DFT results

cubic TiS2 in Fd-3m
functional: LDA
ΔEf: -1.46 eV/atom
observed: TiS2 (P-3m1): formation enthalpy = -407 kJ/mol (powder, thermochemical tables of Kubaschewski et al.)

Ba2PbF6 in Immm, orthorhombic, +1.6% biaxial strain in (010), no Poisson relaxation
functional: PBEsol
strain energy per atom: 4.256 meV atom⁻¹
mean in-plane stress σ∥ (positive = tensile): 2.223 GPa